Computed values

Q: What does PBEsol give for Nb<sub>7</sub>Co<sub>6</sub> (space group R-3m)?
A: The a-axis lattice constant is 4.912 angstrom, the c is 25.74 angstrom, the density is 9.297 g/cc, the mean distance to the closest neighbouring atom is 2.514 angstrom, the minimum first-shell coordination distance d<sub>min</sub> of Nb is 2.487 angstrom and the distance from niobium to the furthest atom in its first coordination sphere is 3.120 angstrom.

Task: estimate the r²SCAN result for In<sub>2</sub>AlAs<sub>3</sub> (space group Pm) (+1.2% [100] uniaxial strain).
Answer: a-axis lattice constant 7.387 angstrom, b-axis length 4.196 angstrom, c 10.30 angstrom, density 5.010 g/cc, mean distance to the closest neighbouring atom 2.538 angstrom and minimum first-shell coordination distance d<sub>min</sub> of In 2.604 angstrom

Q: What does PBE give for ordered Si<sub>0.5</sub>Ge<sub>0.5</sub> (space group I-4m2)?
A: The a-axis lattice constant is 5.013 angstrom, the c is 2.746 angstrom, the density is 4.847 g/cc, the mean distance to the closest neighbouring atom is 2.599 angstrom and the minimum distance from Si to any other atom is 2.599 angstrom.

Q: What does PBE give for Ba3ZrTi2O9 (space group Cmmm) (+0.8% uniaxial strain along [100])?
A: The a-axis lattice constant is 5.835 angstrom, the b-axis length is 17.34 angstrom, the c is 4.114 angstrom, the density is 5.929 g/cc, the mean distance to the closest neighbouring atom is 2.180 angstrom and the minimum first-shell coordination distance d<sub>min</sub> of O is 1.984 angstrom.

Q: What does PBE give for KLaNb<sub>2</sub>O<sub>6</sub> (space group P4/mmm)?
A: The a-axis lattice constant is 4.070 angstrom, the c is 8.042 angstrom, the density is 5.730 g/cc, the mean distance to the closest neighbouring atom is 2.182 angstrom, the minimum first-shell coordination distance d<sub>min</sub> of O is 2.001 angstrom and the distance from oxygen to the furthest atom in its first coordination sphere is 2.042 angstrom.

Q: What does PBE+D3(BJ) give for ZrMo<sub>3</sub>Se<sub>3</sub>Te<sub>5</sub> (space group Pm) ((001)-plane biaxial strain: +2.25%)?
A: The a-axis lattice constant is 6.534 angstrom, the b-axis length is 3.438 angstrom, the c is 12.71 angstrom, the density is 7.329 g/cc, the mean distance to the closest neighbouring atom is 2.652 angstrom and the minimum first-shell coordination distance d<sub>min</sub> of Mo is 2.521 angstrom.

As measured, ZnO (zincite, P63mc) at ambient pressure has a density of 5.606 g/cm³.
Q: What does PBEsol give for body-centered tetragonal zinc oxide (under an applied pressure of 1.5 GPa)?
A: The a-axis lattice constant is 5.497 angstrom, the c is 3.247 angstrom, the density is 5.508 g/cc, the mean distance to the closest neighbouring atom is 1.934 angstrom, the minimum first-shell coordination distance d<sub>min</sub> of Zn is 1.934 angstrom and the distance from zinc to the furthest atom in its first coordination sphere is 2.005 angstrom.

Q: What does PBE+U give for Ta<sub>2</sub>Fe<sub>2</sub>O<sub>6</sub>F (space group Imma)?
A: The a-axis lattice constant is 7.137 angstrom, the b-axis length is 7.213 angstrom and the c is 10.17 angstrom.

Q: What does PBE+U give for Lu<sub>3</sub>CrO<sub>6</sub> (space group Cmc2<sub>1</sub>)?
A: The a-axis lattice constant is 8.701 angstrom, the b-axis length is 10.66 angstrom and the c is 5.379 angstrom.

In experiments on CaMnO3 (Pnma), a = 5.283, b = 7.458, c = 5.267 Å (powder, X-ray diffraction, on the paper's own axes).
Task: estimate the r²SCAN result for CaMnO<sub>3</sub> (calcium manganite) (space group Pnma) (non-spin-polarized).
Answer: a-axis lattice constant 5.234 angstrom, b-axis length 7.370 angstrom, c 5.219 angstrom, density 4.718 g/cc and mean distance to the closest neighbouring atom 1.964 angstrom

Q: What does PBEsol give for AgInCuSn (space group Pm) (under an applied pressure of 6 GPa)?
A: The a-axis lattice constant is 5.368 angstrom, the b-axis length is 4.173 angstrom, the c is 6.512 angstrom, the density is 9.222 g/cc, the mean distance to the closest neighbouring atom is 2.668 angstrom and the minimum first-shell coordination distance d<sub>min</sub> of Ag is 2.649 angstrom.

As measured, ZnAl2S4 (Fd-3m) has a = 9.988 Å (spinel, low-temperature form) and a density of 3.29 g/cm³ (spinel, calculated from lattice parameter).
Task: estimate the PBEsol result for ZnAl2S4 (space group Fd-3m).
Answer: a-axis lattice constant 9.973 angstrom, density 3.316 g/cc and mean distance to the closest neighbouring atom 2.342 angstrom